Simulation summary

[SCAN] Fe4Ni2Pt [R-3m]: magnetic moment = 1.99 μB/atom
[PBE] CdClCsI2 [Pmmm], ε_biax = -1% in the (010) plane: calculated smallest direct gap = 1.705 eV
[PBEsol] ordered Ga0.5Al0.5P0.25As0.75 [P-4m2]: lattice parameter a = 3.979 Å, unit-cell edge length c = 11.20 Å, density ρ = 4.205 g/cc, mean distance to the closest neighbouring atom = 2.426 Å
[MACE-MPA-0 (machine-learned potential)] Co2Fe3Ni7 [P-4m2]: E_form = -0.07 eV atom⁻¹
[PBE] Li2CdMn3O8 [R-3m], +1.5% biaxial strain in the (11-20) plane: atomic volume = 11.7 Å^3/atom
[HSE06] AsIn3PSb [Imm2]: calculated smallest direct gap = 0.403 eV
[PBEsol+D3] AlIn2N3 [Cmc2_1], ε_biax = +2.25% in the (100) plane: orientationally averaged effective hole mass (harmonic average) = 0.218 m_0, E_strained − E_unstrained = 12.03 meV per atom, half-trace of the in-plane stress tensor (compression negative) = 6.246 GPa
[MACE-MPA-0 (machine-learned potential)] ordered Sr3Si0.5Ge0.5O [Pmma], Pmma site ordering, fraction of unlike pairs = 67%: E_form = -1.43 eV atom⁻¹
[GW (G0W0@PBEsol)] MgZnO2 [R-3m], -3% uniaxial strain along [0001], other dimensions held: calculated VBM–CBM gap = 4.88 eV; vs experimental value: Mg0.5Zn0.5O (alloy): band gap = 4.5 eV (film)
[MACE-MPA-0 (machine-learned potential)] BaSc2SnO6 [R32]: lowest zone-center optical phonon frequency (negative if imaginary) = -168.4 cm⁻¹
[LDA] 2H-Si0.5Ge0.5: E_form = 0.03 eV atom⁻¹
[rVV10] TlPbI3 [Pm-3m], at 4 GPa: lowest zone-center optical phonon frequency (negative if imaginary) = -46.51 cm⁻¹
[r2SCAN] lead monotelluride [Fm-3m], P = 4 GPa: atomic volume = 32.2 Å^3/atom; vs experimental value: PbTe (Fm-3m) at ambient pressure: volume = 29.18 Å³/atom (diffraction)
[PBEsol] N3PW [Amm2], ε_biax = +1% in the (010) plane: maximum distance from W to its first-shell neighbors = 2.028 Å, out-of-plane strain normal to (010) = -0.770 %
[SCAN] BiSbSe3, two-dimensional crystal, both in-plane lattice constants changed by +2%: calculated smallest direct gap = 0.879 eV
[r2SCAN] K2MnO3 [Cmcm]: magnetic moment = 0.00 μB/atom
[MACE-MPA-0 (machine-learned potential)] CsKO [F-43m]: lowest zone-center optical phonon frequency (negative if imaginary) = 122.6 cm⁻¹
[SCAN] ordered In0.5Ga0.5Se, two-dimensional crystal, -1.6% in-plane uniaxial strain perpendicular to the shortest lattice vector (remark: doubtful): ionization energy = 6.09 eV
[PBEsol] CuPt-ordered GaAlAs2 [R3m]: atomic volume = 22.8 Å^3/atom
[GW (G0W0@PBEsol)] β-BiI [C2/m]: calculated VBM–CBM gap = 1.32 eV; vs experimental value: band gap = 0.12 eV (at 316 K, by angle-resolved photoemission, on a single crystal)
[PBE] Pb2OF5 [C2/m]: orientationally averaged effective hole mass (harmonic average) = 1.499 m_0
[LDA] BiO6Pb2V [P4/mmm] (remark: not the ground state): magnetic moment = 0.10 μB/atom
[PBEsol] ordered Cd0.5Hg0.5Se [P3m1], ε_biax = -1.5% in the (11-20) plane: E_strained − E_unstrained = 2.668 meV per atom, half-trace of the in-plane stress tensor (compression negative) = -0.925 GPa
[PBEsol] Pt2Cu3Al5 [P4/mmm] (remark: doubtful: the k-mesh, or the interpolation on it, may be too coarse): density of states N(E) averaged over approximately E_F ± 0.2 eV = 0.295 states/eV per atom